crystal  symmetry  system  theory  remark  result  experiment
B2S3  P-6c2  -  vdW-DF3-opt2  -  mean atomic volume 18 Å3/atom  B2S3 (P21/c): volume = 20.04 Å³/atom (diffraction)
Sr3SiO5  P4/ncc  -  r²SCAN  -  formation energy -3.2 eV/atom  -
Ni4ZnAl2Ge  I4/mmm  -  r²SCAN  -  density 7.53 g/cm3; formation energy ΔEcp relative to the most competing phases 38 meV per atom; E_coh 4.32 eV/atom; D(EF) 0.42 per eV per atom  -
Pt2Si  I4/mmm  (101) surface  r2SCAN+rVV10  -  surface energy per unit area 1.7 J m⁻²  -
ZnInGaO4  R3m  -  r²SCAN  -  density 6.40 g/cm3; formation energy ΔEcp relative to the most competing phases 22 meV per atom; E_coh 4.46 eV/atom  ZnInGaO4 (amorphous): density = 5.9 g/cm³ (film, X-ray reflectivity)
CuP15  P21/c  (001) surface  r²SCAN  -  surface energy per unit area 0.1 J m⁻²  -
K2NbMo7S16  P1  -  r²SCAN  -  total magnetic moment per atom 0.0 Bohr magnetons per atom  -
CsCl-type RhGa  -  (110) surface plane  the study of adsorption in HSE06+D4 (starting from r2SCAN's structures)  -  H adsorption energy (HSE06+D4) -0.39 eV  -
AcSnGe  Cmmm  -  r²SCAN  -  calculated VBM–CBM gap 0.0 eV  -
Nb2Mo3O14  Imm2  -  r2SCAN+rVV10  -  total magnetic moment per atom 0.0 Bohr magnetons per atom  -
Sc7Ge2S6  Fm-3m  -  r²SCAN  -  formation energy -1.9 eV/atom  -
Os2Al2Si  P4/nmm  -  r²SCAN  -  formation energy -0.6 eV/atom  -
TlAl3P4S16  P-4  -  HSE06+D3  -  mean atomic volume 22 Å3/atom  -
Li4CuGa2AsS8  P-42m  (103) surface plane  r2SCAN+rVV10  may be polar  surface energy per unit area 0.7 J m⁻²  -
Ca2Ru2Al2B  P4/mmm  (001) surface plane  r²SCAN  -  surface energy per unit area 0.5 J m⁻²  -
ZrGa2Al  P4/mmm  (221) surface plane  r²SCAN  -  surface energy per unit area 1.1 J m⁻²  -
MgZrS3  R-3  -  DD-r2SCANH with spin-orbit coupling  -  calculated VBM–CBM gap 2.6 eV  -
ordered Ge0.6875Si0.3125O2  P-4  -  r²SCAN  -  electron effective mass for density of states calculations 0.55 m_e; m*_DOS,h 9.22 m_e; smallest vertical gap to the next band up among states near the conduction band edge 1.20 eV; smallest principal value of the conduction-band effective mass tensor 0.53 m_e; maximum directional electron effective mass 0.57 m_e; energy of the lowest opposite-spin conduction state above the conduction band minimum 0.00 eV  -
Ti9Ni7Ge8  Pm  -  r²SCAN  -  mean atomic volume 14 Å3/atom  -
K2BeF4  Pnma  -  r²SCAN  -  elastic shear modulus 19 GPa; Young modulus 48 GPa  -
Mg8Cd7Zn16SnTe32  P-42m  -  HSEsol  -  calculated VBM–CBM gap 1.1 eV  -
protoenstatite (MgSiO3)  -  O-site N  the study of a defect (r2SCAN, along one configuration coordinate)  -  FWHM of the defect emission band at room temperature 0.84 eV; defect Huang-Rhys factor S 15.3  -
Cu3P4S3I3  Pnma  -  r2SCAN+rVV10  -  density 3.94 g/cm3; formation energy ΔEcp relative to the most competing phases 16 meV per atom; E_coh 3.31 eV/atom  -
Zr4BC  Imma  (101) surface  r²SCAN  -  surface energy per unit area 2.0 J m⁻²  -